DFT results

Experiment gives SiC (R3m) a volume of 10.35 Å³/atom (diffraction). According to non-SCC DFTB (tight binding), SiC [P-6m2] has a volume of 11.6 Å³/atom.